DFT results

rhombohedral TiSiC2 (R3m)
functional: WC
remark: doubtful
electron effective mass m*: 0.77 mₑ

tetragonal ordered Hf0.25Ti0.75N (P4/mmm)
functional: PBEsol
average volume per atom: 9.9 Å³ per atom

trigonal YGaN2 (P3m1)
functional: PBEsol
theoretical density: 5.302 g/cm3
average nearest-neighbor distance: 2.020 Å
unit cell dimension a: 3.519 Å
lattice parameter c: 5.450 Å
average of the 4 shortest interatomic distances from the Ga site: 2.049 Å

cubic AuAgLi2 (Fm-3m)
functional: PET-OMAD-S (machine-learned potential)
remark: without LO-TO splitting
highest-frequency Γ mode without LO–TO splitting: 407 cm-1

cubic ordered Mg0.75Cd0.25Te (P-43m)
functional: PBEsol
electron effective mass m*: 0.15 mₑ

hexagonal diamond Si (P63/mmc), ε_[11-20] = +2.4%, uniaxial
functional: PBEsol
average volume per atom: 20.3 Å³ per atom
observed: unstrained Si (Fd-3m): volume = 20.02 Å³/atom (300 K, diffraction)

trigonal TaZr2C2N (P3m1), in the HfZr2C2N lattice
functional: PBE
mean density of states in a window of roughly ±0.2 eV centred on E_F: 0.305 states/eV per atom

w-BN (P63mc), under an applied pressure of 10 GPa
functional: PBEsol
computed bandgap: 4.89 eV
observed: BN (hexagonal, P63/mmc) at ambient pressure: band gap = 5.8 eV (direct)

tetragonal ordered SrSe0.5S0.5 (P4/mmm)
functional: PBEsol
theoretical density: 4.200 g/cm3
average nearest-neighbor distance: 3.047 Å
average distance from S to its 6 nearest neighbors: 3.047 Å
average distance from Se to its 6 nearest neighbors: 3.047 Å

Au (Fm-3m), at 3 GPa
functional: PBE
mean density of states in a window of roughly ±0.2 eV centred on E_F: 0.291 states/eV per atom
average band velocity magnitude at E_F: 13.19 10⁵ m/s

hexagonal CsAu2 (P6/mmm)
functional: PET-MAD-S 1.6 (machine-learned potential)
average volume per atom: 33.3 Å³ per atom

zinc-blende AlAs (F-43m)
functional: r2SCAN
electron effective mass m*: 0.31 mₑ
observed: electron mass = 0.71 m_e (low temperature)

tetragonal RuSe2 (P42/mnm)
functional: PBE
average volume per atom: 20.6 Å³ per atom
observed: RuSe2 (Pa-3): volume = 17.42 Å³/atom (diffraction)

rock-salt PbS, under an applied pressure of 2 GPa
functional: GW (G0W0@PBE)
computed minimum direct band gap: 0.484 eV
observed: PbS (rocksalt, Fm-3m) at ambient pressure: smallest direct gap = 0.41 eV (300 K, direct)

anatase TiO2 (I41/amd), at 5 GPa
functional: LDA
average volume per atom: 10.8 Å³ per atom
observed: TiO2 (I41/amd) at ambient pressure: volume = 11.36 Å³/atom (diffraction)

rock-salt ScS (Fm-3m)
functional: LDA
average volume per atom: 16.5 Å³ per atom
observed: volume = 17.23 Å³/atom (diffraction)

cubic WPtGe2 (Fm-3m)
functional: PBE
lowest optical-branch frequency at the BZ center (negative for an imaginary mode): 122.1 cm-1

zinc-blende GaSb (F-43m), +2% uniaxial strain along [001]
functional: PBEsol
average volume per atom: 28.7 Å³ per atom

antifluorite Na2O, under an applied pressure of 5 GPa
functional: PBEsol
remark: without LO-TO splitting
highest-frequency Γ mode without LO–TO splitting: 335 cm-1

trigonal Pd2In3 (P-3m1)
functional: PET-OMAD-S (machine-learned potential)
remark: without LO-TO splitting
highest-frequency Γ mode without LO–TO splitting: 185 cm-1

YPd2Sn (Fm-3m)
functional: PET-OMAD-S (machine-learned potential)
E_f: -0.91 eV per atom

tetragonal GaAl3Sb2As2 (P-4m2)
functional: PBEsol
B_0: 62 GPa

cubic RuWMo2 (Fm-3m)
functional: PET-MAD-S 1.6 (machine-learned potential)
polycrystalline longitudinal sound velocity: 4.746 km s⁻¹
transverse elastic wave velocity in the polycrystal: 2.202 km s⁻¹
Debye temperature from elastic constants: 297.6 K

hcp Li (P63/mmc)
functional: PW91
mean density of states in a window of roughly ±0.4 eV centred on E_F: 0.469 states/eV per atom
Drude plasma energy ħω_p averaged over directions: 6.488 eV
ω_p (basal plane): 6.391 eV
bare c-axis plasma frequency ω_p,c: 6.677 eV
ρ_0λ averaged over transport directions: 9.699 10⁻¹⁶ Ω m²
basal-plane resistivity scaling figure of merit (ρ_0λ): 9.896 10⁻¹⁶ Ω m²
observed: Li (Im-3m): plasma energy = 6.4 eV (Drude fit to optical data)